First-principles data

formula; space group; case; method; remark; result; measured
V2Pt6B; Fm-3m; -; DFT-PBEsol; -; "C44 38.99 GPa; highest spin magnetic moment among all atomic sites 2.099 Bohr magnetons; polycrystalline Poisson's ratio ν (Hill average) 0.402; longitudinal sound velocity v_l (polycrystalline) 4.360 km/s; v_t (polycrystal) 1.769 km/s; Θ_D (elastic) 246.3 K"; -
MnFeNi4Ga2; P4/mmm; -; MACE-MPA-0 (machine-learned potential); -; "C44 106.8 GPa; polycrystalline Poisson's ratio ν (Hill average) 0.307; longitudinal sound velocity v_l (polycrystalline) 5.523 km/s; v_t (polycrystal) 2.912 km/s; Θ_D (elastic) 422.2 K"; -
RuAuP; F-43m; -; DFT-PBEsol; -; "C44 33.35 GPa; polycrystalline Poisson's ratio ν (Hill average) 0.407; longitudinal sound velocity v_l (polycrystalline) 4.654 km/s; v_t (polycrystal) 1.841 km/s; Θ_D (elastic) 250.1 K"; -
Fe7Pt; I4/mmm; -; SevenNet-0 (machine-learned potential); -; "C44 74.13 GPa; polycrystalline Poisson's ratio ν (Hill average) 0.415; longitudinal sound velocity v_l (polycrystalline) 5.099 km/s; v_t (polycrystal) 1.942 km/s; Θ_D (elastic) 282.9 K"; -
Mo₃Pt₂NiSi₃; P3m1; -; PET-OMat-S (machine-learned potential); -; "C44 42.74 GPa; polycrystalline Poisson's ratio ν (Hill average) 0.459; longitudinal sound velocity v_l (polycrystalline) 4.487 km/s; v_t (polycrystal) 1.232 km/s; Θ_D (elastic) 164.4 K"; -
MgZn3Po4; P-43m; -; DFT-HSE06; -; "C44 21.58 GPa; polycrystalline Poisson's ratio ν (Hill average) 0.311; longitudinal sound velocity v_l (polycrystalline) 3.011 km/s; v_t (polycrystal) 1.577 km/s; Θ_D (elastic) 163.3 K"; -
Ag₂CuSnS₄; I4̄2m; -; PET-OMat-S (machine-learned potential); -; "C44 24.34 GPa; polycrystalline Poisson's ratio ν (Hill average) 0.368; longitudinal sound velocity v_l (polycrystalline) 4.102 km/s; v_t (polycrystal) 1.877 km/s; Θ_D (elastic) 222.6 K"; -
Ba₂Mg₄Ni₂ZnCd; P4mm; -; PET-OMat-S (machine-learned potential); -; "C44 18.28 GPa; polycrystalline Poisson's ratio ν (Hill average) 0.325; longitudinal sound velocity v_l (polycrystalline) 3.558 km/s; v_t (polycrystal) 1.813 km/s; Θ_D (elastic) 207.2 K"; -
K₂Au; P6/mmm; -; DFT-PBEsol; -; C44 2.72 GPa; -
MoB₃; R3̄m; -; SevenNet-0 (machine-learned potential); -; "C44 104.0 GPa; polycrystalline Poisson's ratio ν (Hill average) 0.323; longitudinal sound velocity v_l (polycrystalline) 8.542 km/s; v_t (polycrystal) 4.364 km/s; Θ_D (elastic) 693.5 K"; -
PtCu₅Al₄; P3m1; -; EAM (force field); -; "C44 22.25 GPa; polycrystalline Poisson's ratio ν (Hill average) 0.367; longitudinal sound velocity v_l (polycrystalline) 4.079 km/s; v_t (polycrystal) 1.867 km/s; Θ_D (elastic) 260.1 K"; -
MgHg₄Zn₃Se₈; P3m1; -; PET-MAD-S 1.6 (machine-learned potential); -; "C44 15.72 GPa; polycrystalline Poisson's ratio ν (Hill average) 0.343; longitudinal sound velocity v_l (polycrystalline) 3.390 km/s; v_t (polycrystal) 1.656 km/s; Θ_D (elastic) 185.7 K"; -
BaYAs; I4/mmm; -; PET-MAD-S 1.6 (machine-learned potential); -; "C44 20.29 GPa; polycrystalline Poisson's ratio ν (Hill average) 0.269; longitudinal sound velocity v_l (polycrystalline) 3.701 km/s; v_t (polycrystal) 2.080 km/s; Θ_D (elastic) 218.6 K"; -
MgTlO₆Br; P312; lattice parameters set to MgTlO₆I values; SevenNet-0 (machine-learned potential); -; "C44 11.55 GPa; polycrystalline Poisson's ratio ν (Hill average) 0.389; longitudinal sound velocity v_l (polycrystalline) 4.566 km/s; v_t (polycrystal) 1.948 km/s; Θ_D (elastic) 281.4 K"; -
HgMg₃Se₂Te₂; R3m; -; MACE-MPA-0 (machine-learned potential); -; "C44 11.10 GPa; polycrystalline Poisson's ratio ν (Hill average) 0.339; longitudinal sound velocity v_l (polycrystalline) 3.542 km/s; v_t (polycrystal) 1.750 km/s; Θ_D (elastic) 185.2 K"; -
Nb₂WSi₃C₆; P3m1; -; PET-OMat-S (machine-learned potential); -; "C44 46.57 GPa; polycrystalline Poisson's ratio ν (Hill average) 0.328; longitudinal sound velocity v_l (polycrystalline) 7.049 km/s; v_t (polycrystal) 3.563 km/s; Θ_D (elastic) 516.4 K"; -
In₃Al₂P₂Sb₃; R3m; -; PET-OMat-S (machine-learned potential); -; "C44 23.23 GPa; polycrystalline Poisson's ratio ν (Hill average) 0.276; Vickers hardness (empirical model) 3.838 GPa; longitudinal sound velocity v_l (polycrystalline) 4.226 km/s; v_t (polycrystal) 2.350 km/s; Θ_D (elastic) 251.3 K"; -
A-type Y2O3; P-3m1; -; SevenNet-0 (machine-learned potential); -; "C44 64.96 GPa; polycrystalline Poisson's ratio ν (Hill average) 0.379; longitudinal sound velocity v_l (polycrystalline) 5.954 km/s; v_t (polycrystal) 2.633 km/s; Θ_D (elastic) 367.8 K"; "Y2O3 (Ia-3): Poisson's ratio 0.307 (single crystal, Brillouin scattering), longitudinal speed of sound 6.88 km/s (at room temperature, by a pulse-echo method, on a polycrystal), transverse speed of sound 3.712 km/s (polycrystal, 99.7% dense, ultrasonic); Y2O3 (cubic, Ia-3): Debye temperature 465 K (single crystal)"
Ga₆PAs₅; R3; -; PET-MAD-S 1.6 (machine-learned potential); -; "C44 34.44 GPa; polycrystalline Poisson's ratio ν (Hill average) 0.238; Vickers hardness (empirical model) 6.301 GPa; longitudinal sound velocity v_l (polycrystalline) 4.881 km/s; v_t (polycrystal) 2.862 km/s; Θ_D (elastic) 335.2 K"; -
RuPtP; F4̄3m; -; DFT-r2SCAN; -; "C44 57.41 GPa; polycrystalline Poisson's ratio ν (Hill average) 0.328; longitudinal sound velocity v_l (polycrystalline) 5.553 km/s; v_t (polycrystal) 2.807 km/s; Θ_D (elastic) 384.9 K"; -
TaCo; P4/mmm; on the lattice of TaPd; SevenNet-l3i5 (machine-learned potential); -; "C44 39.58 GPa; polycrystalline Poisson's ratio ν (Hill average) 0.414; longitudinal sound velocity v_l (polycrystalline) 3.153 km/s; v_t (polycrystal) 1.210 km/s; Θ_D (elastic) 160.6 K"; -
FeIr₃; Pm3̄m; -; DFT-HSE06; "not the ground state; doubtful"; "C44 287.9 GPa; polycrystalline Poisson's ratio ν (Hill average) 0.229; longitudinal sound velocity v_l (polycrystalline) 5.826 km/s; v_t (polycrystal) 3.456 km/s; Θ_D (elastic) 483.1 K"; -
PtCoCu₂Al₆; P3m1; -; EAM (force field); -; "C44 17.33 GPa; polycrystalline Poisson's ratio ν (Hill average) 0.436; longitudinal sound velocity v_l (polycrystalline) 4.252 km/s; v_t (polycrystal) 1.435 km/s; Θ_D (elastic) 193.6 K"; -
Hf5Mn4Ru; P4/mmm; -; DFT (LDA); doubtful; "C44 58.73 GPa; polycrystalline Poisson's ratio ν (Hill average) 0.315; longitudinal sound velocity v_l (polycrystalline) 4.619 km/s; v_t (polycrystal) 2.401 km/s; Θ_D (elastic) 324.7 K"; -
Mn₄WIn₃; P4/mmm; -; MACE-MPA-0 (machine-learned potential); -; "C44 61.10 GPa; polycrystalline Poisson's ratio ν (Hill average) 0.296; longitudinal sound velocity v_l (polycrystalline) 3.912 km/s; v_t (polycrystal) 2.105 km/s; Θ_D (elastic) 274.3 K"; -
Co₉CuSn₂; P3̄m1; -; MACE-MPA-0 (machine-learned potential); -; "C44 35.64 GPa; polycrystalline Poisson's ratio ν (Hill average) 0.419; longitudinal sound velocity v_l (polycrystalline) 4.911 km/s; v_t (polycrystal) 1.835 km/s; Θ_D (elastic) 267.5 K"; -
Y₄CGa₂; I4/mmm; -; DFT-HSE06; -; "C44 17.26 GPa; polycrystalline Poisson's ratio ν (Hill average) 0.294; longitudinal sound velocity v_l (polycrystalline) 4.723 km/s; v_t (polycrystal) 2.552 km/s; Θ_D (elastic) 293.6 K"; -
PbFe₂F₆; P3̄1m; -; SevenNet-l3i5 (machine-learned potential); doubtful: it relaxed to a cell whose proportions differ from the given one's by over 8%; "C44 24.13 GPa; polycrystalline Poisson's ratio ν (Hill average) 0.371; longitudinal sound velocity v_l (polycrystalline) 4.030 km/s; v_t (polycrystal) 1.825 km/s; Θ_D (elastic) 244.9 K"; -
CuY₂PSe₂; I4̄m2; -; SevenNet-0 (machine-learned potential); doubtful: the cell is unstable against strain in DFT; "C44 9.43 GPa; polycrystalline Poisson's ratio ν (Hill average) 0.412; longitudinal sound velocity v_l (polycrystalline) 4.019 km/s; v_t (polycrystal) 1.552 km/s; Θ_D (elastic) 170.2 K"; -
Li₂BaSiO₄; I4̄2m; lattice parameters set to Li₂BaGeO₄ values; MACE-MPA-0 (machine-learned potential); -; "C44 23.04 GPa; polycrystalline Poisson's ratio ν (Hill average) 0.300; longitudinal sound velocity v_l (polycrystalline) 5.156 km/s; v_t (polycrystal) 2.758 km/s; Θ_D (elastic) 385.2 K"; -
KYIn₂I₆; R3; -; SevenNet-l3i5 (machine-learned potential); -; "C44 3.40 GPa; polycrystalline Poisson's ratio ν (Hill average) 0.323; longitudinal sound velocity v_l (polycrystalline) 1.399 km/s; v_t (polycrystal) 0.715 km/s; Θ_D (elastic) 63.97 K"; -
Fe₈Co₄SnGe₃; P4̄3m; -; DFT-r2SCAN; -; "C44 129.9 GPa; highest spin magnetic moment among all atomic sites 2.897 Bohr magnetons; polycrystalline Poisson's ratio ν (Hill average) 0.304; longitudinal sound velocity v_l (polycrystalline) 5.489 km/s; v_t (polycrystal) 2.911 km/s; Θ_D (elastic) 423.4 K"; -